* EuPt2C2 [Fddd, orthorhombic]: PBE+U calculated k-mesh bandgap (can be wider than the actual bandgap, values under 0.1 eV given as 0) 0.00 eV
* V2N [R-3m, rhombohedral]: LAK (remark: doubtful: it includes the strain energy of another functional's geometry) formation enthalpy -0.88 eV per atom [measured: V2N (P-31m): formation enthalpy -264.5 kJ/mol, or -0.9138 eV/atom (298 K)]
* BaSc2SnO6 [R32, rhombohedral]: revPBE calculated Eg (direct) 1.423 eV
* Ag3Cu3Sn2 [Pm], -1% biaxial strain in the (001) plane: PET-OMat-S (machine-learned potential) average volume per atom 17.1 A^3/atom
* CdCl2-type CoCl2 [R-3m], +0.8% uniaxial strain along [11-20]: r²SCAN+rVV10 calculated band-gap energy 1.56 eV [measured: unstrained CoCl2 (R-3m): optical gap 3.35 eV (single crystal, charge-transfer absorption edge)]
* B1 LaP, +2.4% biaxial strain in (001), no Poisson relaxation: PBEsol calculated band-gap energy 0.00 eV
* WTiS3Se [P3m1, trigonal], at a pressure of 6 GPa: GFN1-xTB (tight binding) average volume per atom 15.7 A^3/atom
* SnGeO4 [Pmn21], -2% uniaxial strain along [100]: PBE0@PBE calculated Eg (direct) 3.666 eV
* NiPd [R-3m, rhombohedral], with the lattice vectors of NiFe: r²SCAN DOS within ~0.2 eV of EF 0.710 states/eV per atom, average Fermi velocity 4.657 10⁵ m/s, spin polarisation in the vicinity of the Fermi level -56.47 %, maximum site-projected spin moment 0.840 μ_B
* ordered Sc0.5In0.5N [C2/m, monoclinic]: PBE CBM effective mass 0.46 mₑ
* ordered SrZr0.5Ti0.5O3 [I4/m, tetragonal]: PBEsol static dielectric constant κ 73.8
* MoSe2, sheet: HSE06@PBE valence band maximum below the vacuum level 5.41 eV
* HfNbTi2O8 [Pmmm, orthorhombic], ε_biax = -1.2% in the (001) plane: optB88-vdW DOS within ~0.4 eV of EF 0.422 states/eV per atom
* GaScO3 [Cm, monoclinic]: LDA calculated Eg (direct) 2.801 eV
* ordered SrClBr0.5I0.5 [R3m, rhombohedral], ε_biax = +1.2% in the (0001) plane: PBEsol average volume per atom 33.6 A^3/atom
* 3C-BaRuO3, at a pressure of 8 GPa: r²SCAN DOS within ~0.2 eV of EF 0.257 states/eV per atom, spin polarisation in the vicinity of the Fermi level -50.43 %, maximum site-projected spin moment 1.155 μ_B